Simulation summary

Calculations on theta-Al2O3 ((001)-plane biaxial strain: -2%) with HSE06@PBE yield a calculated smallest direct gap of 7.076 eV. Measurements on unstrained Al2O3 (α, R-3c) find a band gap of 8.8 eV (direct).
With DFT-PBEsol, we obtain for Au2NiAg (F-43m) (at 10 GPa) a calculated band gap of 0.00 eV.
Calculations on Hg (C2/m) with DFT-PBEsol (remark: doubtful: it includes the strain energy of another functional's geometry) yield an energy relative to the P6/mmm structure of 33.24 meV/atom.
Calculations on ordered InP0.75Sb0.25 (Cm) with PET-OMat-S (machine-learned potential) (remark: without LO-TO splitting) yield a highest zone-center phonon of 304 cm⁻¹.
With RPBE, we obtain for Cu3Al2 intermetallic (C2/m) ((001)-plane biaxial strain: +1%) a volume of 13.4 Å³ per atom.
Calculations on Na2Li2OTe (R-3m) with HSE06@PBE yield a calculated smallest direct gap of 1.333 eV.
With DFT-PBE, we obtain for Si2CGe (P-4m2) (-1% uniaxial strain along [110]) a calculated band gap of 0.00 eV.
With DFT-PBE, we obtain for naquite (FeSi) ((111)-plane biaxial strain: +1%) (remark: doubtful: the gap is so narrow that the bands may be crossed or inverted) a calculated band gap of 0.13 eV. When unstrained FeSi (P213) is measured, the band gap is 0.06 eV (electrical transport).
With DFT-PBEsol, we obtain for the niobium ruthenium molybdenum carbide NbRu4MoC6 (P-6m2) (uniaxial [0001] strain of +3%) a volume of 10.1 Å³ per atom.
Calculations on ordered MoTe1.75S0.25 (Cm) with rev-vdW-DF2 yield a volume of 24.5 Å³ per atom.
Calculations on the magnesium zirconium tantalum oxide MgZrTa2O8 (Cm) ((001)-plane biaxial strain: +3%) with DFT-PBE (remark: doubtful) yield a hole mass (harmonic mean over directions) of 1.317 m_e and an energy relative to the unstrained cell of 20.17 meV/atom.
Calculations on the niobium tungsten molybdenum selenide NbW2MoSe8 (Pmm2) (uniaxial [001] strain of -1%) with DFT (LDA) (remark: doubtful: the average over energy may be far from the value at the Fermi level itself, and can even change the other way) yield a density of states within about 0.4 eV of the Fermi level of 0.271 states/eV per atom.
With PBE+D3, we obtain for a free-standing 2D crystal of SrPbPBr (at the lattice parameters of SrPbPI) (remark: doubtful) an electron affinity of 4.84 eV.
With SevenNet-l3i5 (machine-learned potential), we obtain for ZrNbCSi (R3m) an elastic constant C44 of 92.29 GPa, a Poisson's ratio (Hill average) of 0.292, a longitudinal speed of sound in a polycrystal of 6.730 km/s, a transverse speed of sound in a polycrystal of 3.649 km/s and an elastic Debye temperature of 489.9 K.
Calculations on the gold copper oxide AuCu7O4 (P2/m) with r2SCAN+rVV10 yield a formation energy of -0.45 eV per atom.
Calculations on B2 MgAu (Pm-3m) ((111)-plane biaxial strain: +3%) with DFT-PBE (remark: without LO-TO splitting) yield a highest zone-center phonon of 202 cm⁻¹.
With MACE-MPA-0 (machine-learned potential), we obtain for MnFe4Pt5 intermetallic (P2/m) (remark: not the ground state; without LO-TO splitting) a highest zone-center phonon of 234 cm⁻¹.
Calculations on a free-standing 2D crystal of WMoS2Se2 (in-plane ε_xx = ε_yy = +0.75%) with Stillinger-Weber (force field) (remark: without LO-TO splitting) yield a highest zone-center phonon of 466 cm⁻¹.
With DFT (LDA), we obtain for Cd3SeTe2 (P3m1) (at 6 GPa) a lowest optical phonon at the zone centre (negative if imaginary) of 13.66 cm⁻¹.
Calculations on a free-standing 2D crystal of nickel oxide NiO with WC yield a density of states within about 0.2 eV of the Fermi level of 0.693 states/eV per atom, a spin polarisation near the Fermi level of -37.75 % and a largest spin moment on one atom of 0.847 μB.
With DFT-PBEsol, we obtain for SiSb2 (Pa-3) (remark: without LO-TO splitting) a highest zone-center phonon of 256 cm⁻¹.
Calculations on the gallium telluride GaTe (F-43m) with rev-vdW-DF2 yield a density of states within about 0.2 eV of the Fermi level of 0.885 states/eV per atom, a mean Fermi velocity of 4.105 10⁵ m/s and an energy relative to the P-6m2 structure of 305.1 meV/atom.
Calculations on hexagonal ZnTe (P6_3mc) ((0001) biaxial strain, ε_∥ = +2.4%, ε_⊥ = 0) with bond-order (force field) yield an energy relative to the unstrained cell of 11.69 meV/atom and a mean in-plane stress, positive in tension of 2.615 GPa.
Calculations on Y3Mn6Pb5 intermetallic (Immm) with DFT-PBE yield a magnetic moment of 1.11 μB per atom.
Calculations on ordered Hf0.5Ti0.5O2 (I-4m2) ((001)-plane biaxial strain: +2.4%) with PET-MAD-S 1.6 (machine-learned potential) yield a volume of 12.9 Å³ per atom.
Calculations on CeB3C3 (R3m) with DFT-PBEsol (remark: doubtful) yield a density of states within about 0.2 eV of the Fermi level of 0.534 states/eV per atom, a spin polarisation near the Fermi level of 23.28 % and a largest spin moment on one atom of 0.121 μB.
With PET-OMAD-S (machine-learned potential), we obtain for ordered W0.5Mo0.5S3 (P4/mmm) (remark: without LO-TO splitting) a highest zone-center phonon of 437 cm⁻¹.
Calculations on the strontium ruthenium niobium oxide Sr2RuNbO6 (I4/m) ((001)-plane biaxial strain: +1.6%) with DFT-PBE yield a density of states within about 0.2 eV of the Fermi level of 0.337 states/eV per atom, a spin polarisation near the Fermi level of -74.95 % and a largest spin moment on one atom of 0.718 μB.
With DFT-r2SCAN, we obtain for the cesium nickel zinc fluoride Cs3Ni2ZnF9 (P6_3/mmc) a largest spin moment on one atom of 1.760 μB.
With DFT-HSE06, we obtain for osarsite (OsAsS) a calculated smallest direct gap of 2.241 eV.
Calculations on Ni5Pd3 intermetallic (I4/mmm) ((001)-plane biaxial strain: +1%) with DFT-PBEsol yield a density of states within about 0.2 eV of the Fermi level of 1.708 states/eV per atom, a spin polarisation near the Fermi level of -79.31 % and a largest spin moment on one atom of 0.811 μB.
Calculations on anatase-type ZrO2 (I4_1/amd) with DFT (LDA) (remark: doubtful: it includes the strain energy of another functional's geometry) yield an energy relative to the fluorite structure of 60.96 meV/atom.